Formula	Space group	System	Functional	Remark	Result	observed
SiC	P3m1	-	GW (G0W0@PBE)	-	theoretical band-gap energy 2.60 eV	SiC (4H, P63mc): band gap = 3.2 eV (scanning tunnelling spectroscopy)
Mg2ZnAs2	I4/mmm	-	r2SCAN+D3(BJ)	-	electronic DOS in a window of about ±0.2 eV centered on the Fermi energy 0.074 states/eV per atom	-
Bi2Te3	-	2D form, isotropic in-plane strain of -1%	PBE+D3	-	ionization potential 5.38 eV	-
SiGe	Cm	-1.5% uniaxial strain along [100]	Tersoff (force field)	-	volume per atom 23.3 Å³ per atom	-
SrTi2GeO6	P4/mmm	external pressure of 6 GPa	B3LYP	-	theoretical band-gap energy 3.77 eV	-
layered perovskite Sr2MoO4	-	-	PBEsol	-	E_f -2.60 eV per atom	-
Pb3HgSe4	R-3m	-	HSE06	-	theoretical min. direct gap 0.869 eV	-
Al5BN6	R3	-	HSE06@PBE	-	theoretical min. direct gap 5.873 eV	-
CaAgAs	P-62m	-1.6% biaxial strain in the (0001) plane	PET-MAD-S 1.6 (machine-learned potential)	-	energy relative to the unstrained structure 4.491 meV/atom; average in-plane stress (tensile positive) -2.170 GPa	-
VFeCoGe	F-43m	-2.25% strain along the [111] axis, no transverse cell relaxation	PBE	-	electronic DOS in a window of about ±0.2 eV centered on the Fermi energy 0.500 states/eV per atom; mean Fermi speed 1.932 10⁵ m/s; spin polarisation of the electronic states near the Fermi level 83.69 %; largest local magnetic moment (spin contribution) 1.072 Bohr magnetons; energy relative to the unstrained structure 7.677 meV/atom; applied uniaxial stress (σ > 0 for tension) -9.030 GPa	-
Sn3SSe5	-	sheet	PBE	-	m_e* 0.34 mₑ	-
Sm2YCdZn4	R-3m	-	LDA	-	E_f -0.28 eV per atom	-
Cu2GaAlO4	P-3m1	under uniaxial strain of -0.5% in the [11-20] direction	PBEsol	doubtful	directionally averaged hole effective mass (harmonic mean) 2.235 mₑ	-
GeSi5C6	P3m1	-	GLLB-SC	-	theoretical min. direct gap 4.316 eV	-
ZnSiN2	R3m	external pressure of 6 GPa	PBE+D3(BJ)	-	dilatation ΔV/V -3.046 %	-
MgPbO2	-	2D form	HSE06@PBE	-	theoretical band-gap energy 3.14 eV	-